{"formula": "BiSb5Se6Te3", "sg": "Cm", "xc": "r²SCAN+D3(BJ)", "lattice parameter a [angstrom]": 19.87, "b lattice parameter [angstrom]": 4.129, "c-axis lattice parameter [angstrom]": 13.73, "D_calc [g/cc]": 6.353, "avg. NN distance rNN [angstrom]": 2.866, "angle between the a and c axes of the conventional cell [deg]": 129.0}
{"formula": "θ-tantalum nitride", "sg": "P-6m2, no. 187", "xc": "DFT (LDA)", "average DOS within approximately ±0.2 eV of the Fermi level [states/eV per atom]": 0.038}
{"formula": "Gd2S3-type Y2O3", "sg": "Pnma", "case": "(001) surface, 19.2 Å film", "xc": "DFT-PBEsol", "calculated direct gap Eg,dir [eV]": 2.429, "expt.": "bulk Y2O3 (Ia-3): band gap = 5.8 eV"}
{"formula": "KPPb", "sg": "P6_3mc, no. 186", "xc": "DFT-HSE06", "calculated VBM–CBM gap [eV]": 0.89}
{"formula": "Ag5Au(10-10) surface", "sg": "P-62m, no. 189", "case": "8.6 Å thick layer", "xc": "DFT-PBEsol", "average DOS within approximately ±0.2 eV of the Fermi level [states/eV per atom]": 0.366}
{"formula": "MgCdZnTe3", "sg": "Cm", "xc": "PET-OMat-S (machine-learned potential)", "isotropic shear modulus μ (Hill approximation) [GPa]": 15.16, "VRH Young's modulus [GPa]": 39.91, "Poisson's ratio (Hill)": 0.316, "longitudinal wave velocity of the polycrystalline aggregate [km/s]": 3.411, "transverse elastic wave velocity in the polycrystal [km/s]": 1.768, "elastic-constant Debye temperature TD [K]": 183.0}
{"formula": "Ir9NiTi2", "sg": "P4/mmm, no. 123", "case": "neutral Ni monovacancy, 48-atom cell, chemical potentials of the pure elements", "xc": "DFT-HSE06", "remark": "doubtful: it includes the strain energy of another functional's geometry", "defect formation enthalpy ΔHf [eV]": 1.88}
{"formula": "Mo2SSe2Te", "sg": "Cm, no. 8", "case": "free-standing 2D crystal, 2-layer stack", "xc": "HSE06+D3", "remark": "doubtful", "electron affinity (EA) [eV]": 4.09}
{"formula": "SrLaAuSTe2", "sg": "Cmcm", "xc": "DFT-HSE06", "cell volume per atom [A^3/atom]": 29.2}
{"formula": "Mo5Nb2W5", "sg": "C2/m, no. 12", "xc": "rMS-RPBEl", "average DOS within approximately ±0.4 eV of the Fermi level [states/eV per atom]": 0.452}
{"formula": "MnFe8", "sg": "I4/mmm", "case": "(100) surface, 8.4 Å film", "xc": "DFT-HSE06", "net magnetic moment μ [μB/atom]": 2.98}
{"formula": "Mo3SnS7Te", "sg": "P3m1", "case": "V substituting for Mo (site 1 of 3), 1 in 9", "xc": "r²SCAN+rVV10", "lattice parameter a [angstrom]": 3.327, "c-axis lattice parameter [angstrom]": 24.83, "average distance from the dopant site to its 6 nearest neighbors [angstrom]": 2.390, "change in cell volume per atom [%]": -0.755}
{"formula": "Mo4V(001) surface", "sg": "C2/m, no. 12", "case": "8.0 Å thick layer", "xc": "DFT-r2SCAN", "vacuum work function [eV]": 3.96}
{"formula": "MoS8TaV2", "sg": "P-6m2, no. 187", "case": "Sb substituting for S (site 4 of 4), 1-in-24 replacement", "xc": "DFT (LDA)", "average DOS within approximately ±0.4 eV of the Fermi level [states/eV per atom]": 0.511, "degree of spin polarisation around EF [%]": -6.66, "net magnetic moment of the simulation cell (spin only) [μ_B]": 2.722, "maximum atom-resolved spin moment [μ_B]": 0.721}
{"formula": "rock-salt scandium monosulfide", "case": "Mg substituting for Sc, 1-in-16 replacement", "xc": "DFT-r2SCAN", "ΔE_sub [eV]": 1.08}
{"formula": "SiTaV(100) surface", "sg": "P4/nmm, no. 129", "case": "5.3 Å thick layer", "xc": "PET-OMat-S (machine-learned potential)", "surface energy [J m-2]": 2.73}
{"formula": "B19 IrW", "xc": "DFT-r2SCAN", "lattice parameter a [angstrom]": 4.466, "b lattice parameter [angstrom]": 2.769, "c-axis lattice parameter [angstrom]": 4.835, "D_calc [g/cc]": 20.88, "avg. NN distance rNN [angstrom]": 2.727, "mean Ir–neighbor distance (12 nearest neighbors) [angstrom]": 2.768, "expt.": "a = 4.452, b = 2.76, c = 4.811 Å (on the paper's own axes)"}
{"formula": "Cu7Pd3(100) surface", "sg": "C2/m, no. 12", "case": "19.3 Å thick layer", "xc": "DFT-PBEsol", "vacuum work function [eV]": 4.54}
{"formula": "Al4Au3GeLa2", "sg": "C222, no. 21", "case": "Ga substituting for Al (site 3 of 3), 1-in-12 replacement", "xc": "DFT-r2SCAN", "average DOS within approximately ±0.4 eV of the Fermi level [states/eV per atom]": 0.379}
{"formula": "AuK2Sb", "sg": "Cmcm, no. 63", "case": "neutral Sb monovacancy, 32-atom cell, chemical potentials of the pure elements", "xc": "r²SCAN+D3(BJ)-ATM", "remark": "doubtful: it includes the strain energy of another functional's geometry", "defect formation enthalpy ΔHf [eV]": 3.02}
{"formula": "Pd4Au4Bi", "case": "(100) film, about 9 Å thick (on the ordered crystal's own axes), with Cd for the outermost Au", "xc": "DFT-PBEsol", "vacuum work function [eV]": 4.50}
{"formula": "BP2Ti6(10-10) surface", "sg": "P-62m, no. 189", "case": "22.6 Å thick layer", "xc": "DFT-PBEsol", "vacuum work function [eV]": 3.89}
{"formula": "La2SbTe3", "sg": "P4/nmm, no. 129", "case": "P substituting for Te (site 1 of 3), with 4.17% phosphorus", "xc": "DFT-PBEsol", "average DOS within approximately ±0.4 eV of the Fermi level [states/eV per atom]": 0.228}
{"formula": "KPZn(11-20) surface", "sg": "P6_3/mmc, no. 194", "case": "4.0 Å thick layer", "xc": "DFT (LDA)", "calculated direct gap Eg,dir [eV]": 1.361}
{"formula": "ClScSe", "sg": "Pmmn, no. 59", "case": "free-standing 2D crystal, 1 layer thick", "xc": "EV93", "average electron effective mass [m_e]": 1.11}
{"formula": "Ga2Ni9Zn", "sg": "P4/mmm, no. 123", "case": "neutral Ga-on-Ni antisite defect (site 3 of 4), 48-atom cell, chemical potentials of the pure elements", "xc": "DFT-r2SCAN", "defect formation enthalpy ΔHf [eV]": -0.32}
{"formula": "GdCo9Si2", "sg": "I41/amd", "case": "Mn substituting for Co (12-fold site), 1 in 18", "xc": "GAM", "remark": "doubtful: it includes the strain energy of another functional's geometry", "ΔE_sub [eV]": -0.47}
{"formula": "Fe3Al2Si", "sg": "P63/mmc", "case": "(10-10) surface, 8.3 Å film", "xc": "DFT-r2SCAN", "average DOS within approximately ±0.2 eV of the Fermi level [states/eV per atom]": 0.469, "degree of spin polarisation around EF [%]": -41.39, "maximum atom-resolved spin moment [μ_B]": 2.633}
{"formula": "AsBiS3", "sg": "Pnma, no. 62", "xc": "HISS", "remark": "doubtful", "direction-averaged hole mass mh (harmonic mean) [m_e]": 0.829}
{"formula": "AlPt3", "sg": "I4/mcm, no. 140", "case": "Ag substituting for Al, 1-in-8 replacement", "xc": "DFT-r2SCAN", "average DOS within approximately ±0.4 eV of the Fermi level [states/eV per atom]": 0.633}
{"formula": "BaPtSnGe2", "sg": "I4mm", "case": "neutral Ge-on-Pt antisite, 25-atom cell, from the pure elements", "xc": "DFT-PBEsol", "defect formation enthalpy ΔHf [eV]": 1.83}
{"formula": "Au7Cu2(10-10) surface", "sg": "P-62m, no. 189", "case": "13.3 Å thick layer", "xc": "r²SCAN+D3(BJ)", "average DOS within approximately ±0.2 eV of the Fermi level [states/eV per atom]": 0.258}